Formula	Symmetry	Case	expt.	Method	Remark	Result
ordered Ga0.5Al0.5As	P3m1	neutral point defect V_As (site 5 of 6), 48-atom cell	-	HSE06	doubtful	calculated largest Eg near the Fermi energy 0.334 eV; net μ_spin per cell 0.500 Bohr magnetons; max. atomic spin moment ms 0.040 Bohr magnetons
Cd5ZnO6	C2/m	point defect As_O (site 1 of 2), 1 in 18	Cd5ZnO6 (alloy, Fm-3m): band gap = 1.09 eV (film, ARPES)	HSE06	-	calculated largest Eg near the Fermi energy 0.380 eV; calculated E_gap (HOMO-LUMO) 0.000 eV
YSc6GaN8	Pmm2	-	-	HSE06	-	calculated largest Eg near the Fermi energy 1.200 eV; calculated E_gap (HOMO-LUMO) 1.200 eV
MnAlSi	Pnma	point defect In_Al, 1 in 8	-	revTPSS	-	calculated largest Eg near the Fermi energy 0.528 eV; calculated E_gap (HOMO-LUMO) 0.528 eV
BaS	R-3m	under +0.8% of biaxial strain in the (111) plane	unstrained BaS (NaCl structure, Fm-3m): band gap = 3.81 eV (2 K, indirect, X-Gamma)	evGW0@r²SCAN	-	calculated largest Eg near the Fermi energy 3.407 eV; calculated E_gap (HOMO-LUMO) 3.407 eV
AlN	Fm-3m	point defect Au_Al, 1 in 16	undoped AlN (P63mc): band gap = 6.02 eV	HSE06	-	calculated largest Eg near the Fermi energy 2.478 eV; calculated E_gap (HOMO-LUMO) 1.597 eV; net μ_spin per cell 2 Bohr magnetons; max. atomic spin moment ms 0.824 Bohr magnetons
Ir2S3	Pbcn	point defect Pb_Ir, 1 in 16	-	MS0	-	calculated largest Eg near the Fermi energy 0.711 eV; calculated E_gap (HOMO-LUMO) 0.000 eV
B8 MgTe	-	point defect Se_Mg, 1 in 24	undoped MgTe (phase not stated): band gap = 3.49 eV	mTASK	-	calculated largest Eg near the Fermi energy 1.294 eV; calculated E_gap (HOMO-LUMO) 1.294 eV
LiH2SeI	Pmma	As substituting for Se, 1 in 8	-	vdW-DF2	-	calculated largest Eg near the Fermi energy 1.995 eV; calculated E_gap (HOMO-LUMO) 0.676 eV
ordered In0.625Ga0.375P	Cm	neutral point defect O_i, 32-atom cell	-	LDA	-	calculated largest Eg near the Fermi energy 0.719 eV; calculated E_gap (HOMO-LUMO) 0.719 eV
InAl3As2Sb2	Cmm2	-	-	HSE03	-	calculated largest Eg near the Fermi energy 1.025 eV; calculated E_gap (HOMO-LUMO) 1.025 eV
ordered Mg0.5Cd0.5S	P-4m2	-	-	optPBE-vdW	-	calculated largest Eg near the Fermi energy 1.883 eV; calculated E_gap (HOMO-LUMO) 1.883 eV